| Crystal | Space group | System | Method | Result | experimental value |
|---|---|---|---|---|---|
| MoVS₂Se₂ | P3m1 | - | PBE | mean density of states in a window of roughly ±0.2 eV centred on EF 0.271 states/eV per atom; electron spin polarization in an energy window around EF -39.30 %; highest spin magnetic moment among all atomic sites 0.921 μ_B | - |
| MnVAsSb | P3m1 | 2 GPa | PBEsol | mean density of states in a window of roughly ±0.2 eV centred on EF 0.788 states/eV per atom; electron spin polarization in an energy window around EF -15.00 %; highest spin magnetic moment among all atomic sites 2.644 μ_B | - |
| LaRu₃Si₂ | P6/mmm | - | PBEsol | mean density of states in a window of roughly ±0.2 eV centred on EF 0.920 states/eV per atom | - |
| delta2-MoN | - | +0.75% (0001) biaxial strain | r2SCAN | mean density of states in a window of roughly ±0.2 eV centred on EF 0.461 states/eV per atom; ⟨vF⟩ 7.129 10⁵ m/s; E_strained − E_unstrained 2.274 meV atom⁻¹; mean in-plane stress σ∥ (positive = tensile) 4.889 GPa | - |
| Fe₃Si | Pm3̄m | - | PBEsol | mean density of states in a window of roughly ±0.2 eV centred on EF 0.883 states/eV per atom; ⟨vF⟩ 2.112 10⁵ m/s; electron spin polarization in an energy window around EF -50.43 %; highest spin magnetic moment among all atomic sites 2.031 μ_B | Fe3Si (DO3 ordered, Fm-3m): ordered moment 1.35 μB (for Fe, polarized neutron diffraction) |
| CaLu₂CrO₆ | R3̄ | lattice parameters set to CaLa₂CrO₆ values | PBE | mean density of states in a window of roughly ±0.2 eV centred on EF 0.543 states/eV per atom; electron spin polarization in an energy window around EF 100 %; highest spin magnetic moment among all atomic sites 1.815 μ_B | - |
| Al | - | - | PBE+D3 | mean density of states in a window of roughly ±0.2 eV centred on EF 0.369 states/eV per atom; ⟨vF⟩ 15.05 10⁵ m/s | - |
| rock salt ZrS | - | - | PBEsol | mean density of states in a window of roughly ±0.2 eV centred on EF 0.623 states/eV per atom; ⟨vF⟩ 8.241 10⁵ m/s | - |
| VSn2 | P6422 | +2.4% uniaxial strain along [0001] | PBE | mean density of states in a window of roughly ±0.2 eV centred on EF 0.631 states/eV per atom; electron spin polarization in an energy window around EF 22.41 %; highest spin magnetic moment among all atomic sites 0.772 μ_B | - |
| Li₄AuInSn₂ | R3̄m | - | PBE+D3(BJ) | mean density of states in a window of roughly ±0.2 eV centred on EF 0.289 states/eV per atom | - |
| Fe3CoPtNi | P3m1 | -0.75% biaxial strain in the (0001) plane | LDA | mean density of states in a window of roughly ±0.2 eV centred on EF 1.180 states/eV per atom; highest spin magnetic moment among all atomic sites 2.377 μ_B; E_strained − E_unstrained 1.698 meV atom⁻¹; mean in-plane stress σ∥ (positive = tensile) -3.222 GPa | - |
| MnFeCo₆ | P4/mmm | uniaxial strain ε = -2.4% along [110] | PBE | mean density of states in a window of roughly ±0.2 eV centred on EF 1.430 states/eV per atom; electron spin polarization in an energy window around EF 37.65 %; highest spin magnetic moment among all atomic sites 2.134 μ_B | - |